| Crystal | Space group | Functional | Formation energy [eV/atom] | experiment |
|---|---|---|---|---|
| PrH2 | Fm-3m, #225 | BEEF-vdW | -0.57 | formation enthalpy = -200 kJ/mol, or -0.691 eV/atom (single crystal, 298 K) |
| ZnIn2Te4 | I-4, #82 | HSE06, corrected for spin-orbit coupling | -0.50 | - |
| type-I clathrate Ba4Cu3Ge20 | - | revPBE+D3 | -0.29 | - |
| Ag2PdO2 | Immm, #71 | MS2 | -0.23 | - |
| orthorhombic CaCl2 | Pnnm, #58 | optB88-vdW | -2.71 | formation enthalpy = -795.4 kJ/mol, or -2.748 eV/atom (quoted from a thermochemical compilation) |
| Rb3Nb2AsSe11 | Cc, #9 | PBE0 | -0.85 | - |
| Cs2ZnGe3Te8 | P212121, #19 | HSEsol | -0.48 | - |
| chalcostibite CuSbS2 | Pnma | HSE06, corrected for spin-orbit coupling | -0.31 | formation enthalpy = -126.9 kJ/mol (powder, 298 K, EMF with a Cu+ solid electrolyte) |
| chalcopyrite AgInTe2 | - | DFT-PBE | -0.29 | formation enthalpy = -123 kJ/mol |
| Na3Sn2ClF6 | R-3c | revPBE+D3 | -2.38 | - |
| yellow-phase CsSnI3 | Pnma, #62 | SCAN | -1.02 | - |
| Ba6Al4(B6O13)(B6O14)(BO3)2 | P-1, #2 | BEEF-vdW | -2.77 | - |
| SnF4 | I4/mmm, #139 | DFT-r2SCAN | -2.63 | formation enthalpy = -1171 kJ/mol |
| NaCl-type BaTe | - | r2SCAN+D3 | -2.13 | formation enthalpy = -266 kJ/mol (NaCl type (B1), 298 K) |
| Cs5P5Se12 | P-4, #81 | vdW-DF2 | -0.62 | - |
| double perovskite Ba2YTaO6 | Fm-3m, #225 | DFT (LDA) | -3.54 | - |